Simulation summary

GGA-PBEsol predicts that CoHfW (Fmmm, No. 69) (-1.5% biaxial strain in the (100) plane) has a cell parameter a of 4.982 Å, a cell length b of 8.422 Å, a length of lattice vector c of 8.509 Å, a ρ<sub>calc</sub> of 15.68 g/cm³, a mean nearest-neighbour distance of 2.544 Å and a minimum distance from Co to its nearest neighbors of 2.491 Å. GGA-PBE predicts that GeSn<sub>2</sub>Te<sub>3</sub> (P-3m1, No. 164) (-1.2% uniaxial strain along [1-100]) has a strain energy per atom of 0.852 meV/atom and an applied uniaxial stress (σ > 0 for tension) of -0.642 GPa. r2SCAN meta-GGA gives AlPb<sub>3</sub> (P-6m2, No. 187) an average DOS within approximately ±0.2 eV of the Fermi level of 0.542 states/eV per atom and a mean Fermi velocity ⟨v<sub>F</sub>⟩ of 9.932 10⁵ m/s. CHGNet 0.3.0 (machine-learned potential) gives ClHOZr (Pmm2, No. 25) (+0.8% biaxial strain in the (001) plane) (remark: doubtful: it relaxed to a cell whose proportions differ from the given one's by over 8%) a strain energy per atom of 0.342 meV/atom and an average in-plane stress (tensile positive) of 0.693 GPa. GGA-PBE gives Ti3VO8 (Cmmm) (started as Cmmm (form 1)) a net magnetic moment μ of 0.08 μ_B/atom. GGA-PBEsol gives a nanosheet of CdSSeSn a cell parameter a of 4.158 Å, a cell length b of 4.299 Å, a mean nearest-neighbour distance of 2.558 Å, a vertical height h between the lowest and highest atoms of 2.713 Å, a minimum distance from Cd to its nearest neighbors of 2.491 Å and a longest center-to-vertex distance in the Cd coordination polyhedron of 2.596 Å. GGA-PBEsol predicts that CoHfPZr (Pm, No. 6) has an average DOS within approximately ±0.2 eV of the Fermi level of 0.777 states/eV per atom. GGA-PBEsol predicts that SRO214 (Sr<sub>2</sub>RuO<sub>4</sub>) (Fmmm, No. 69) (on the lattice of Ca2RuO4) (remark: doubtful: the cell's symmetry or starting geometry may have kept it from a lower structure) has an average DOS within approximately ±0.4 eV of the Fermi level of 0.375 states/eV per atom. MACE-MPA-0 (machine-learned potential) gives CuO<sub>2</sub>Sn (Pm, No. 6) a bulk modulus K of 79 GPa. MACE-MPA-0 (machine-learned potential) predicts that TiCrTe2 (P-3m1) (remark: doubtful: it relaxed to a cell whose proportions differ from the given one's by over 8%) has a G<sub>Hill</sub> of 24.96 GPa, a Hill Young's modulus E<sub>H</sub> of 66.55 GPa, an elastic modulus C<sub>11</sub> of 86.16 GPa, an elastic modulus C<sub>12</sub> of 51.63 GPa, an elastic modulus C<sub>13</sub> of 60.39 GPa and an elastic modulus C<sub>33</sub> of 80.99 GPa. GGA-PBE gives barium iron tantalate (Ba<sub>2</sub>FeTaO<sub>6</sub>) (P4/mmm, No. 123) (spins alternating (110) planes) a net magnetic moment μ of 0.00 μ_B/atom. PBEsol+D3(BJ)-ATM gives zirconium orthogermanate (ZrGeO<sub>4</sub>) (I-4m2, No. 119) a CBM effective mass of 0.60 m_0. r2SCAN meta-GGA gives Lu2InGaO6 (R3) a CBM effective mass of 0.32 m_0. r2SCAN+D3(BJ)-ATM predicts that BaCaTi₂O₆ (P4/mmm, #123) ([110], [001] shear strain component = +5.4%) has a calculated smallest valence-to-conduction band gap at the same k-point of 2.407 eV. GGA-PBEsol predicts that vacancy-ordered double perovskite cesium hexaiodotellurate has a cell parameter a of 11.60 Å, a ρ<sub>calc</sub> of 4.917 g/cm³ and a mean nearest-neighbour distance of 3.193 Å. Experiment gives it a = 11.709 Å (300 K, time-of-flight neutron powder diffraction) and a density of 4.7 g/cm³ (cubic). GGA-PBEsol predicts that AlTaSe4 (I41md) has an average DOS within approximately ±0.4 eV of the Fermi level of 0.275 states/eV per atom. PBE+D3 gives Ga<sub>3</sub>In<sub>4</sub>Sb<sub>7</sub> (R3m, No. 160) (remark: doubtful: it includes the strain energy of another functional's geometry) a formation energy from the elements of -0.13 eV/atom. GGA-PBE gives Au<sub>3</sub>PdSn<sub>2</sub> (C2/m, No. 12) (+1.5% biaxial strain in the (001) plane, other dimensions held) an average DOS within approximately ±0.4 eV of the Fermi level of 0.396 states/eV per atom, a strain energy per atom of 4.753 meV/atom and an average in-plane stress (tensile positive) of 2.340 GPa. GGA-PBEsol gives CN<sub>2</sub>NbW<sub>2</sub> (Pm, No. 6) a ρ<sub>calc</sub> of 12.61 g/cm³, a mean nearest-neighbour distance of 2.040 Å, a cell parameter a of 5.059 Å, a cell length b of 2.862 Å, a length of lattice vector c of 5.206 Å and a conventional-cell β of 119.0 deg. PET-OMAD-S (machine-learned potential) gives MoRh (R-3m) (+2% biaxial strain in the (0001) plane) (remark: without LO-TO splitting) a maximum zone-center phonon frequency (no LO-TO splitting) of 185 1/cm. PET-OMat-S+D3(BJ) (machine-learned potential) gives layered hexagonal AlN (P63/mmc) (started as P63/mmc) a relative energy vs. the wurtzite polymorph of 95.11 meV/atom. PET-OMAD-S (machine-learned potential) predicts that Ag<sub>2</sub>Al<sub>2</sub>Li (P4/nmm, No. 129) has a formation energy from the elements of -0.01 eV/atom. GGA-PBE gives ZnAl2O4 spinel (Fd-3m) (-1.6% uniaxial strain along [001]) a strain energy per atom of 1.407 meV/atom and an applied uniaxial stress (σ > 0 for tension) of -2.728 GPa. optB88-vdW predicts that AgCCd<sub>2</sub>Cl (Imma, No. 74) (Ima2 order) (remark: doubtful: it includes the strain energy of another functional's geometry) has a configurational energy (P4mm ordering taken as zero) of -6.366 meV/atom. DFT-LDA predicts that a nanosheet of S<sub>3</sub>SeW<sub>2</sub> (+0.5% uniaxial strain along a shortest lattice vector) has a calculated VBM–CBM gap of 1.81 eV. GGA-PBE gives Co<sub>2</sub>Hf<sub>2</sub>Sn (P4/mbm, No. 127) a V/N of 16.7 A^3/atom. GGA-PBEsol predicts that molybdenum monoarsenide (MoAs) (I4<sub>1</sub>md, No. 109) (+1% biaxial strain in the (001) plane, other dimensions held) has a calculated VBM–CBM gap of 0.00 eV. PET-OMat-S (machine-learned potential) gives Al<sub>2</sub>Ga<sub>3</sub>InN<sub>6</sub> (P31m, No. 157) a V/N of 12.0 A^3/atom. Stillinger-Weber (force field) predicts that SSeZn<sub>2</sub> (P3m1, No. 156) (+2% uniaxial strain along [11-20], other dimensions held) has a min. optical phonon freq. at Γ (imag. as negative) of 97.27 1/cm. GGA-PBEsol gives elpasolite CABB (-2.25% uniaxial strain along [111]) an ε(0) of 15.1. PET-MAD-S 1.6 (machine-learned potential) gives Ge<sub>3</sub>Si (Cm, No. 8) (-3% biaxial strain in the (001) plane) a strain energy per atom of 17.82 meV/atom and an average in-plane stress (tensile positive) of -4.478 GPa. DFT-LDA gives AlIn<sub>2</sub>O<sub>6</sub>Sc (Cm, No. 8) a cell parameter a of 11.47 Å, a cell length b of 3.107 Å, a length of lattice vector c of 6.612 Å, a ρ<sub>calc</sub> of 5.789 g/cm³, a mean nearest-neighbour distance of 1.962 Å and a conventional-cell β of 104.6 deg.